Simulation summary

Q: What does PBEsol give for In₂Ga₂S₅Se (C2)?
A: The V/N is 20.5 Å3/atom.

Task: estimate the optB88-vdW result for NbOFBr₂ (C2).
Answer: V/N 21.9 Å3/atom

Q: What does r²SCAN give for InHf2Ti (P4/mmm)?
A: The average DOS within approximately ±0.2 eV of the Fermi level is 0.956 states/eV per atom and the average Fermi velocity is 2.916 10⁵ m/s.

Q: What does MACE-MPA-0 (machine-learned potential) give for CdHg2In3Sb3Se3 (Cm) (on the lattice of CdHg2In3Sb3S3)?
A: The lowest ω_opt(Γ) (< 0 if imaginary) is 19.50 cm^-1.

Q: What does HSE12s give for LaYSeS (R3m)?
A: The calculated bandgap is 0.00 eV.

Task: estimate the r²SCAN result for Ca₂CdZn₃Te₆ (P3m1).
Answer: V/N 34.2 Å3/atom

Q: What does PBEsol give for LiCuIn₂Se₄ (I4̄2m)?
A: The c44 is 25.42 GPa, the highest Γ-point phonon frequency of the simulation cell is 364.2 cm^-1, the VRH Poisson's ratio is 0.328, the longitudinal acoustic velocity (polycrystalline average) is 3.708 km/s, the vt (polycrystal) is 1.875 km/s and the Debye temperature derived from elastic moduli is 214.6 K.

Task: estimate the r²SCAN result for InGa₃Al₂P₆ (Pmm2).
Answer: incompressibility 85 GPa

Q: What does SOGGA give for MgZn4S4Se (R3m) (+3% biaxial strain in the (0001) plane)?
A: The ΔE vs. the undeformed cell is 14.47 meV/atom and the mean in-plane stress (negative in compression) is 3.796 GPa.

Q: What does PET-OMAD-S (machine-learned potential) give for Y₃CuZn₂ (P3̄m1) (remark: without LO-TO splitting)?
A: The highest optical phonon frequency at Γ is 161 cm^-1.

Task: estimate the r²SCAN+rVV10 result for TaPd (P4/mmm).
Answer: formation energy from the elements -0.29 eV per atom

Task: estimate the SevenNet-l3i5 (machine-learned potential) result for Hf₂WNi (P4/mmm).
Answer: V/N 17.2 Å3/atom

Task: estimate the revTPSS result for CaRuO3 (Cmcm) (remark: doubtful: it includes the strain energy of another functional's geometry).
Answer: formation energy from the elements -1.79 eV per atom

Q: What does rVV10 give for SeS (P1) (-1.5% (010) biaxial strain) (remark: doubtful: it relaxed to a cell whose proportions differ from the given one's by over 8%)?
A: The lowest ω_opt(Γ) (< 0 if imaginary) is 67.10 cm^-1.

Q: What does PBEsol give for LuScTi₄Co₆ (I4/mmm)?
A: The lowest ω_opt(Γ) (< 0 if imaginary) is 80.64 cm^-1.

Q: What does HSE06 give for antiperovskite Sr3SnO (Pm-3m) (-1.2% biaxial strain in the (001) plane) (remark: doubtful: the result may have an error that comes from the set-up or the analysis)?
A: The V/N is 26.7 Å3/atom.

Q: What does GW (G₀W₀@r²SCAN) give for wurtzite GaP (P63mc)?
A: The calculated bandgap is 2.24 eV.
Experiment gives GaP (P63mc) a band gap of 2.19 eV (nanostructure, film, 10 K, photoluminescence excitation).

Q: What does HSE06 give for LaTi₂Si₂N (I4/mmm)?
A: The lowest ω_opt(Γ) (< 0 if imaginary) is 100.4 cm^-1.

Q: What does r²SCAN+rVV10 give for AlBN₂ (Cm) (remark: without LO-TO splitting)?
A: The highest optical phonon frequency at Γ is 1136 cm^-1.

Q: What does r²SCAN give for CsK2Co3Se6 (C2/m) (remark: doubtful)?
A: The reciprocal of the direction-averaged inverse hole effective mass is 0.934 mₑ.

Task: estimate the r²SCAN result for Pt₂AuAl (P4/mmm) (remark: doubtful).
Answer: average Fermi velocity 4.903 10⁵ m/s

Task: estimate the PBEsol result for Hf₂RhCu₃ (P4mm) (under an applied pressure of 4 GPa).
Answer: V/N 14.6 Å3/atom

Q: What does LDA give for MgAuGaSe₃ (Cm)?
A: The calculated bandgap is 0.00 eV.

Task: estimate the HSE06 result for SrSbAs (Cmcm).
Answer: calculated bandgap 0.00 eV